Calculated properties

Task: estimate the MS0 result for FrScTe2 (space group #194).
Answer: calculated band gap 1.42 eV

Q: What does HSE give for Ta2O5 (space group #65) (strained +2.4% in shear between [100] and [010])?
A: The calculated smallest direct gap is 4.255 eV.
In experiments on unstrained Ta2O5 (Amm2), the band gap is 4.0 eV (powder, diffuse reflectance).

Task: estimate the r²SCAN result for SnSi9 (space group #82) (in the unit cell of GeSi9).
Answer: mean distance to the nearest neighbour 2.342 Å and mean distance from the Sn site to its 4 nearest neighbours 2.535 Å

Task: estimate the PBEsol+D3(BJ) result for Mg2Ge3O8 (space group #12).
Answer: mean electronic relative permittivity 3.443 and long-wavelength refractive index (mean over directions) 1.855

Task: estimate the PET-OMAD-S (machine-learned potential) result for ZnAlAsSe (space group #160) (under biaxial strain of -1% in the (0001) plane).
Answer: volume 22.3 Å³ per atom

Q: What does r²SCAN give for CoPt2Ni (space group P2/m)?
A: The density of states within about 0.2 eV of the Fermi level is 0.576 states/eV per atom, the mean Fermi velocity is 4.677 10⁵ m/s, the spin polarisation near the Fermi level is -41.82 % and the largest spin moment on one atom is 2.112 μB.

Task: estimate the r2SCAN+D3(BJ)-ATM result for Rb2NbO3F (space group #107).
Answer: hole mass (harmonic mean over directions) 1.663 m_e

Task: estimate the HSE result for W3VC4 (space group #187).
Answer: density of states within about 0.2 eV of the Fermi level 0.262 states/eV per atom

Q: What does rev-vdW-DF2 give for MgHgO2 (space group #166)?
A: The hole mass (harmonic mean over directions) is 1.347 m_e.

Task: estimate the GGA-PBEsol result for CaIn2O4 (space group Fd-3m) (-1.2% biaxial strain in the (001) plane).
Answer: calculated smallest direct gap 2.073 eV
In the lab, unstrained CaIn2O4 (orthorhombic, Pnma) shows a band gap of 3.88 eV (powder, diffuse reflectance).

Task: estimate the HSE result for AgSnGaF6 (space group #143) (remark: doubtful).
Answer: hole mass (harmonic mean over directions) 5.245 m_e

Task: estimate the N12 result for Ba2CrSbO6 (space group Fm-3m) (+1.5% biaxial strain in the (111) plane) (remark: without LO-TO splitting).
Answer: highest zone-center phonon frequency 715 cm⁻¹

Task: estimate the PET-MAD-S 1.6 (machine-learned potential) result for PNO (space group #24) (-3% (010) biaxial strain, out-of-plane dimension fixed).
Answer: energy relative to the unstrained cell 13.61 meV/atom and mean in-plane stress, positive in tension -6.240 GPa

Task: estimate the GGA-PBEsol result for Mg2CoZn2Ag (space group C2/m).
Answer: density of states within about 0.2 eV of the Fermi level 0.436 states/eV per atom, shear modulus (Hill average) 48.19 GPa, Young's modulus (Hill average) 124.2 GPa, Poisson's ratio (Hill average) 0.288, longitudinal speed of sound in a polycrystal 5.110 km/s and transverse speed of sound in a polycrystal 2.787 km/s

Q: What does SevenNet-0 (machine-learned potential) give for Hg4CdS3Se2 (space group I4mm)?
A: The formation energy is -0.08 eV per atom.

Q: What does SevenNet-0 (machine-learned potential) give for BaLaScHfO6 (space group #146)?
A: The shear modulus (Hill average) is 44.46 GPa, the Young's modulus (Hill average) is 118.2 GPa, the elastic constant C11 is 198.1 GPa, the elastic constant C12 is 103.3 GPa, the elastic constant C13 is 69.61 GPa and the elastic constant C33 is 165.9 GPa.

Q: What does GGA-PBEsol give for RhAsO4 (space group #65) (in the unit cell of RhSbO4)?
A: The mean distance to the nearest neighbour is 1.979 Å and the mean distance from the As site to its 6 nearest neighbours is 1.984 Å.

Q: What does GGA-PBEsol give for Ta5WN6 (space group P-6)?
A: The formation energy is -1.13 eV per atom.

Q: What does r²SCAN give for HfSi2C3 (space group #25)?
A: The lowest optical phonon at the zone centre (negative if imaginary) is 77.78 cm⁻¹, the mean lattice thermal conductivity at 300 K is 43.55 W/(m K) and the mean lattice thermal conductivity at 300 K with a single isotope of each element is 46.11 W/(m K).

Q: What does HSE give for TiNbCu3Al3 (space group #99)?
A: The density of states within about 0.2 eV of the Fermi level is 0.459 states/eV per atom.

Q: What does vdW-DF3-opt1 give for Hf2CGe (space group #160)?
A: The formation energy is -0.88 eV per atom.

Q: What does r²SCAN give for K3H2F (space group #164)?
A: The lattice constant a is 3.904 Å, the lattice constant c is 9.564 Å, the density is 1.819 g/cm³ and the mean distance to the nearest neighbour is 2.745 Å.

Q: What does GGA-PBEsol give for AlB2-type HfB2 (space group #191)?
A: The resistivity times mean free path, ρλ (along c) is 23.92 10⁻¹⁶ Ω m².

Q: What does r²SCAN give for Mg2AlGa3O8 (space group R-3m)?
A: The lowest optical phonon at the zone centre (negative if imaginary) is 139.0 cm⁻¹.